compound  space group  theory  calculated E_g (direct) [eV]  experimental value
tetragonal ordered Cs₀.₆Rb₀.₄Cl  P4/mmm  r²SCAN+D4  5.679  -
cubic lanthanum aluminium oxide  Pm3̄m  WC  3.566  LaAlO3 (R-3c): band gap 5.6 eV (single crystal, optical measurement)